First-principles data

According to DFT (r2SCAN), Hf₄WC₅ (P6₃/mmc) has a volume of 11.9 Å³ per atom.

According to r2SCAN+rVV10, β-SeO2 (Pmc21) has a volume of 13.9 Å³ per atom. As measured, SeO2 (P42/mbc) has a volume of 14.75 Å³/atom (286 K, diffraction).

According to DFT (r2SCAN), Al5B8 (I4/mmm) has a volume of 9.9 Å³ per atom.

According to DFT (r2SCAN), PbSm2ZrO7 (P4122) has a volume of 14.0 Å³ per atom.

At the DFT (r2SCAN) level, TiFeSb (P4/nmm) shows a volume of 17.8 Å³ per atom.

At the DFT-PBEsol level, CsSrRu₄As₄ (P4/mmm) shows a volume of 21.3 Å³ per atom.

At the DFT (r2SCAN) level, BiSbO2S (C2/m) shows a volume of 21.0 Å³ per atom.

According to r2SCAN+rVV10, Ba₂₄PbTh₇S₅₆ (Amm2) has a volume of 28.2 Å³ per atom.

At the DFT (r2SCAN) level, Mg₈Ni₃CdSb₃Te₆ (P3m1) shows a volume of 23.2 Å³ per atom.

According to DFT (r2SCAN), AgAuSe (C2/m) has a volume of 22.3 Å³ per atom.

At the r2SCAN+rVV10 level, Zn₆In₅GaAs₆Te₆ (P1) shows a volume of 27.6 Å³ per atom.

According to DFT (r2SCAN), Ag₇V₈O₂₄ (C2) has a volume of 14.7 Å³ per atom.

According to DFT (r2SCAN), TiNbB₄ (P6/mmm) has a volume of 8.9 Å³ per atom.

According to r2SCAN+rVV10, ordered Na₀.₅Li₀.₅ScTe₂ (R3̄m) has a volume of 27.1 Å³ per atom.

At the DFT (r2SCAN) level, TaOsIr (Pnma) shows a volume of 15.5 Å³ per atom.

At the DFT (r2SCAN) level, Al₈Mo₁₁ReN₂₄ (Pmm2) shows a volume of 9.7 Å³ per atom.

At the DFT (r2SCAN) level, SnPO4 (P21/c) shows a volume of 13.4 Å³ per atom.

At the DFT-PBEsol level, KHf₂Ti₂N₅ (C2/m) shows a volume of 11.4 Å³ per atom.

According to r2SCAN+rVV10, defect chalcopyrite zinc aluminum selenide has a volume of 23.8 Å³ per atom. In experiments on ZnAl2Se4 (I-4), the volume is 23.58 Å³/atom (diffraction).

According to DFT (r2SCAN), CaLuYO4 (Pnma) has a volume of 13.4 Å³ per atom.

According to DFT (r2SCAN), TaWSn (P4/nmm) has a volume of 18.7 Å³ per atom.

According to r2SCAN+rVV10, Ba₈Ag₂SnTe₅ (I4/mmm) has a volume of 42.9 Å³ per atom.

According to r2SCAN+D4, La₆Sn₆V₅S₂₂ (P1̄) has a volume of 22.0 Å³ per atom.

According to DFT (r2SCAN), NiTiN₂ (I4̄2d) has a volume of 11.3 Å³ per atom.

According to r2SCAN+rVV10, GaP₄N₇ (C2/c) has a volume of 11.5 Å³ per atom.

According to DFT (r2SCAN), tin(II) phosphite (Cmce) has a volume of 16.1 Å³ per atom. Measurements on SnHPO3 (Cc) find a volume of 14.62 Å³/atom (295 K, diffraction).

At the r2SCAN+rVV10 level, CaAl₂As₂ (P6₃/mmc) shows a volume of 23.0 Å³ per atom.

According to DFT (r2SCAN), CaCuN (P4₂/mmc) has a volume of 15.1 Å³ per atom.

According to DFT (r2SCAN), Cs8Sn7TeI8O48 (P3) has a volume of 18.5 Å³ per atom.

At the DFT (r2SCAN) level, NiZrTe₂ (P3m1) shows a volume of 26.9 Å³ per atom.

At the r2SCANh level, ThTe₄ (P4/nbm) shows a volume of 36.6 Å³ per atom.

At the DFT (r2SCAN) level, Li2PbO2 (I4/mmm) shows a volume of 11.1 Å³ per atom.